Computed values

r²SCAN+rVV10 predicts that ordered ZnTe$_{0.125}$Se$_{0.875}$ [F$\bar{4}$3m] has a shear modulus of 29 GPa and a Young's modulus of 76 GPa.

r2SCAN gives La$_2$Zn$_2$O$_5$ [C2/c] a shear modulus of 50 GPa and a Young's modulus of 130 GPa.

Measurements on GaAs (F-43m) find a shear modulus of 46.6 GPa and a Young's modulus of 117 GPa. r²SCAN+rVV10 gives GaAs [I4/mmm] a shear modulus of 21 GPa and a Young's modulus of 55 GPa.

r2SCAN gives TaFePt$_2$ [I4/mmm] a shear modulus of 118 GPa and a Young's modulus of 307 GPa.

r2SCAN predicts that orthorhombic Au2Pd3Tb [Cmmm] has a shear modulus of 50 GPa and a Young's modulus of 134 GPa.

r2SCAN predicts that CoNiSi$_4$ [R$\bar{3}$m] has a shear modulus of 88 GPa and a Young's modulus of 228 GPa.

r2SCAN gives W$_2$Mo$_3$Si$_3$ [Ibam] a shear modulus of 134 GPa and a Young's modulus of 345 GPa.

r2SCAN gives Sc$_2$NiIr$_5$B$_2$ [P4/mbm] a shear modulus of 84 GPa and a Young's modulus of 227 GPa.

r2SCAN gives Ir$_3$Zn$_8$ [C2/m] a shear modulus of 61 GPa and a Young's modulus of 163 GPa.

r2SCAN predicts that Ba$_3$CoO$_5$ [I4/mcm] has a shear modulus of 38 GPa and a Young's modulus of 98 GPa.

r2SCAN predicts that Pt15OsSe16 [Fmm2] has a shear modulus of 24 GPa and a Young's modulus of 67 GPa.

r2SCAN predicts that La2MnN3 [P1] has a shear modulus of 61 GPa and a Young's modulus of 158 GPa.

r²SCAN+rVV10 gives RbScSe$_2$ [R$\bar{3}$m] a shear modulus of 28 GPa and a Young's modulus of 71 GPa.

r2SCAN predicts that CaMgGe [Pnma] has a shear modulus of 43 GPa and a Young's modulus of 101 GPa.

r2SCAN predicts that full-Heusler Pd$_2$MnSb has a shear modulus of 18 GPa and a Young's modulus of 52 GPa.

r2SCAN predicts that LaCu3Se3 [P-31m] has a shear modulus of 21 GPa and a Young's modulus of 57 GPa.

r²SCAN+rVV10 predicts that MnGa$_2$ [P4/mmm] has a shear modulus of 61 GPa and a Young's modulus of 153 GPa.

r2SCAN gives Sc2PdGe [P21/m] a shear modulus of 53 GPa and a Young's modulus of 135 GPa.

r2SCAN gives Sc$_3$AsTe$_2$ [R$\bar{3}$m] a shear modulus of 46 GPa and a Young's modulus of 115 GPa.

r2SCAN predicts that LuB12 [Fm-3m] has a shear modulus of 210 GPa and a Young's modulus of 481 GPa.

r²SCAN+rVV10 predicts that KBaTa$_2$O$_6$ [Fm$\bar{3}$m] has a shear modulus of 123 GPa and a Young's modulus of 308 GPa.

Experiment gives ZnSe (F-43m) a shear modulus of 28.9 GPa (polycrystal, ultrasonic pulse-echo overlap) and a Young's modulus of 70.97 GPa. r²SCAN+rVV10 gives wurtzite ZnSe a shear modulus of 29 GPa and a Young's modulus of 77 GPa.

r²SCAN+D4 gives GeSi$_2$As$_3$ [Cm] a shear modulus of 25 GPa and a Young's modulus of 61 GPa.

r²SCAN+rVV10 gives Li$_5$Sr$_3$Cd$_2$ [P4/mbm] a shear modulus of 9 GPa and a Young's modulus of 23 GPa.

r2SCAN predicts that NaLuCl4 [Pbcn] has a shear modulus of 10 GPa and a Young's modulus of 25 GPa.

r2SCAN gives LaRhTeO6 [P-31c] a shear modulus of 54 GPa and a Young's modulus of 144 GPa.

r2SCAN gives ScZr$_4$Te$_8$ [R$\bar{3}$m] a shear modulus of 29 GPa and a Young's modulus of 72 GPa.

r²SCAN+rVV10 gives Ca$_4$Sb$_3$ [I$\bar{4}$3d] a shear modulus of 21 GPa and a Young's modulus of 55 GPa.

r2SCAN gives GdCl3 [P63/m] a shear modulus of 20 GPa and a Young's modulus of 51 GPa.

PBEsol predicts that La$_2$NiSb$_2$ [P6$_3$/mmc] has a shear modulus of 33 GPa and a Young's modulus of 87 GPa.

r2SCAN gives CeMg$_2$Ni$_9$ [R$\bar{3}$m] a shear modulus of 69 GPa and a Young's modulus of 180 GPa.

r2SCAN predicts that Mn2As [P4/nmm] has a shear modulus of 32 GPa and a Young's modulus of 83 GPa.